r²SCAN+rVV10 gives Rb3CuSe2 (R-3c) a bulk modulus of 19 GPa.

DFT-r2SCAN predicts that La3ScIn4 (P4/mmm) has a bulk modulus of 55 GPa.

r²SCAN+rVV10 predicts that SrZrO3 (Pnma) has a bulk modulus of 164 GPa. Experimentally, it has a bulk modulus of 157 GPa (powder, quoted from McKnight et al. and Knight and Bull).

DFT-r2SCAN gives Ba2CaOsO6 (Fm-3m) a bulk modulus of 125 GPa.

DFT-r2SCAN predicts that Ni7Ge4 (Imm2) has a bulk modulus of 179 GPa.

r²SCAN+rVV10 predicts that Th3IrTe2 (C2/m) has a bulk modulus of 71 GPa.

DFT-r2SCAN predicts that SrLa2O4 (Fd-3m) has a bulk modulus of 95 GPa.

r²SCAN+rVV10 gives SnSi2Te6 (C2/c) a bulk modulus of 20 GPa.

DFT-r2SCAN predicts that Mg2CdZn2Se5 (Imm2) has a bulk modulus of 55 GPa.

r²SCAN+rVV10 gives Mg5SeS4 (I4/mmm) a bulk modulus of 78 GPa.

DFT-PBEsol predicts that CoPbGe (F-43m) has a bulk modulus of 103 GPa.

DFT-r2SCAN predicts that Th3IrSe2 (Immm) has a bulk modulus of 84 GPa.

r²SCAN+rVV10 predicts that Sr2TaNb4O9 (P4/mmm) has a bulk modulus of 204 GPa.

DFT-r2SCAN gives Ta2Mo (I4/mmm) a bulk modulus of 223 GPa.

DFT-PBEsol gives MnP-type CrP a bulk modulus of 222 GPa.

r²SCAN+U gives TlNi2SbO6 (R3) a bulk modulus of 168 GPa.

DFT-r2SCAN gives MgCdSe2 (P-4m2) a bulk modulus of 50 GPa.

DFT-r2SCAN predicts that Th2CI3 (C2/m) has a bulk modulus of 16 GPa.

DFT-r2SCAN gives NdScGe (I4/mmm) a bulk modulus of 71 GPa.

r²SCAN+U gives CaV4O10 (P-1) a bulk modulus of 57 GPa.

DFT-r2SCAN gives Li8TiS6 (P6_3cm) a bulk modulus of 37 GPa.

r²SCAN+rVV10 predicts that HgInGa3As4S (R3m) has a bulk modulus of 68 GPa.

r²SCAN+U predicts that schafarzikite-type MnSb2O4 has a bulk modulus of 47 GPa.

r²SCAN+rVV10 gives Mg2CdS3 (Fdd2) a bulk modulus of 61 GPa.

DFT-r2SCAN gives AlGeSe (R-3m) a bulk modulus of 27 GPa.

DFT-r2SCAN gives CaCe2ThN4 (I4/mmm) a bulk modulus of 122 GPa.

DFT-r2SCAN gives Ag2BeSnTe4 (I-42m) a bulk modulus of 46 GPa.

DFT-r2SCAN gives Nb5Te4 (I4/m) a bulk modulus of 55 GPa.

r²SCAN+rVV10 predicts that Bi3Se4Br (C2/m) has a bulk modulus of 35 GPa.

DFT-r2SCAN gives BaRuGe (P4/nmm) a bulk modulus of 21 GPa.

DFT-r2SCAN predicts that InAlSb2 (R3m) has a bulk modulus of 49 GPa.

r²SCAN+U gives CuAl2O4 (I4_1/amd) a bulk modulus of 206 GPa.